Calculated properties

## M'-type YTaO4, +2.4% biaxial strain parallel to (001)
DFT (PBEsol) results
mean electron effective mass: 1.69 m_e

## ordered Ga0.75Al0.25N (space group Cm, #8), uniaxial strain ε = -3% along [001]
DFT (PBEsol) results
mean electron effective mass: 0.21 m_e

## PdCuSn8 (space group C222, #21), uniaxial strain ε = -2.4% along [100]
DFT (PBE) results
lattice constant a: 6.340 Å
lattice constant b: 11.99 Å
lattice constant c: 6.498 Å
density: 7.527 g/cm³
mean distance to the nearest neighbour: 2.806 Å
shortest distance from Cu to its first shell of neighbours: 2.801 Å

## Hf4CN2 (space group Cmme, #67)
DFT (PBEsol) results
formation energy: -1.43 eV/atom

## Sn2CdSeTe2 (space group P3m1, #156), lattice fixed to that of Sn2GeSeTe2
PET-OMat-S (machine-learned potential) results
elastic constant C11: 46.42 GPa
elastic constant C12: 29.72 GPa
elastic constant C13: 14.35 GPa
elastic constant C33: 28.48 GPa
elastic constant C44: -3.07 GPa

## NaPb (space group P4/mmm, #123)
DFT (PBE) results
elastic constant C13: 14.33 GPa
elastic constant C33: 32.28 GPa
elastic constant C44: 11.55 GPa
Poisson's ratio (Hill average): 0.275
longitudinal speed of sound in a polycrystal: 2.396 km/s
transverse speed of sound in a polycrystal: 1.335 km/s

## Cd2AsH (space group P4/mmm)
DFT (PBEsol) results
elastic constant C13: 51.01 GPa
elastic constant C33: 100.2 GPa
elastic constant C44: 16.34 GPa
Poisson's ratio (Hill average): 0.411

## HgCd3S2Se2 (space group P3m1, #156), +2% biaxial strain parallel to (0001)
hybrid DFT (HSE06) results
calculated smallest direct gap: 0.873 eV

## MoPAs (space group Cm), +0.8% uniaxial strain along [100]
DFT (PBEsol) results
calculated band gap: 0.00 eV

## Li7Pb2 (space group Cmmm, #65)
DFT (PBEsol) results
density of states within about 0.4 eV of the Fermi level: 0.203 states/eV per atom

## CoInCu (space group P3m1, #156)
DFT (PBEsol) results
net magnetic moment: 0.00 μB/atom

## MgSc2Ga2 (space group P4/mbm), +1% biaxial strain in the (001) plane
DFT-LDA results
density of states within about 0.2 eV of the Fermi level: 0.732 states/eV per atom

## Mg4CuBi2Sb3 (space group Pm)
DFT (PBE) results
mean distance from the Cu site to its 4 nearest neighbours: 2.626 Å

## InGa3Se2S2 (space group P3m1, #156)
DFT-LDA results
hole mass (harmonic mean over directions): 0.222 m_e

## LiIn3 (space group Pm-3m, #221)
DFT (r2SCAN) results
bulk modulus: 40 GPa

## PbHfO3 (space group P4mm, #99)
DFT (PBEsol) results
calculated band gap: 2.16 eV
experimental value: PbHfO3 (perovskite, Pbam): band gap 3.4 eV (optical measurement)

## cubic perovskite RbGeBr3
DFT (r2SCAN) results
lowest optical phonon at the zone centre (negative if imaginary): -88.97 cm⁻¹

## wurtzite ZnSe (space group P63mc)
DFT (PBEsol) results
remark: doubtful
mean electronic relative permittivity: 7.263
experimental value: ZnSe (cubic, F-43m): electronic permittivity 5.9

## pyrochlore Co2Sb2O7
PBE+U results
largest spin moment on one atom: 2.770 μB

## ScInCS (space group P3m1, #156)
r²SCAN+rVV10 results
lowest optical phonon at the zone centre (negative if imaginary): 79.84 cm⁻¹

## Mg2ZnO3 (space group P-3m1, #164), uniaxial strain ε = -1.5% along [0001]
DFT (PBEsol) results
energy relative to the unstrained cell: 2.058 meV/atom
uniaxial stress, positive in tension: -4.382 GPa

## rutile SnO2 (space group P42/mnm, #136)
PET-MAD-S 1.6 (machine-learned potential) results
volume: 12.1 Å³/atom
experimental value: volume 11.92 Å³/atom (diffraction)

## Hg2Zn2S3Se (space group P3m1)
MACE-MPA-0 (machine-learned potential) results
shear modulus (Hill average): 19.95 GPa
Young's modulus (Hill average): 53.23 GPa
elastic constant C11: 78.86 GPa
elastic constant C12: 40.87 GPa
elastic constant C13: 35.45 GPa
elastic constant C33: 102.4 GPa

## Ag2Hg (space group I4/mmm)
PET-OMAD-S (machine-learned potential) results
shear modulus (Hill average): 21.46 GPa
Young's modulus (Hill average): 59.73 GPa
energy relative to the P6/mmm structure: -67.03 meV/atom
Poisson's ratio (Hill average): 0.391
longitudinal speed of sound in a polycrystal: 3.062 km/s
transverse speed of sound in a polycrystal: 1.294 km/s

## SnHf3O8 (space group C2/m)
DFT (PBE) results
density: 8.528 g/cm³
mean distance to the nearest neighbour: 2.092 Å
lattice constant a: 9.710 Å
lattice constant b: 6.460 Å
lattice constant c: 4.856 Å
β of the conventional cell: 90.35 °

## TiSiC2 (space group P-4m2, #115)
r²SCAN0 results
calculated smallest direct gap: 2.612 eV

## InGaO3 (space group Cm, #8), uniaxial strain ε = -2.4% along [010]
PET-OMat-S (machine-learned potential) results
volume: 12.6 Å³/atom
experimental value: unstrained InGaO3 (P63/mmc): volume 11.42 Å³/atom (diffraction)

## NbMo3S8 (space group Pmm2, #25), strained +3% in shear between [100] and [001]
r²SCAN+D3(BJ) results
calculated band gap: 0.00 eV

## α-cristobalite SiO2 (space group P43212)
DFT (PBE) results
lowest optical phonon at the zone centre (negative if imaginary): 38.76 cm⁻¹
mean electronic relative permittivity: 2.220
experimental value: electronic permittivity 2.2 (along c)

## LiAlZr2O6 (space group Pmm2, #25)
SevenNet-l3i5 (machine-learned potential) results
formation energy: -2.76 eV/atom

## TaS2, 2D form, strained +3% along both in-plane axes
PET-OMat-S (machine-learned potential) results
remark: without LO-TO splitting
highest zone-center phonon frequency: 333 cm-1

## ordered Ta1.6Nb0.4C (space group C2/m, #12)
DFT (PBE) results
remark: doubtful: it includes the strain energy of another functional's geometry
formation energy: -0.64 eV/atom